IrGe [Pnma]; DFT (r2SCAN); mean atomic volume 15.7 A^3/atom; vs measured: volume = 15.37 Å³/atom (diffraction)
trigonal B3 Ga1 In4 Sb8 [P3m1]; DFT (PBEsol); energy of mixing ΔE_mix (reference states: InBSb2 and InGaSb2, both in space group P3m1) 1.635 meV/atom
cubic Ag2 Ca1 In1 [Fm-3m], (110) face, 9.8 Å thick film; DFT (PBEsol) (remark: doubtful); work function 3.24 eV
trigonal Ga3 In1 Se3 Te1 [P3m1], substitutional antimony on the selenium site (site 2 of 3), 1/12 substitution; HSE06+D3(BJ); calculated max. energy gap near E_F 0.716 eV; calculated E_gap (HOMO-LUMO) 0.000 eV
monoclinic Ge1 H3 K1 [Pm]; B1WC; calculated max. energy gap near E_F 3.469 eV; calculated E_gap (HOMO-LUMO) 3.469 eV
Nb3Au [Pm-3n], Ca substituting for Nb, 1 in 24; DFT (r2SCAN); substitution energy E_sub 1.21 eV
tetragonal Al3 Ga1 Sb4 [I-42m]; DFT (r2SCAN); lattice parameter along the a axis 6.165 Å; cell parameter along the c axis 12.34 Å
hexagonal Ga2 La1 Ni4 Y1 [P-6m2], substitutional zinc on the nickel site (next to 3 Ga, 1 La, 3 Ni and 3 Y), 1/16 substitution; DFT (r2SCAN); density of states within about 0.4 eV of the Fermi energy 0.613 states/eV per atom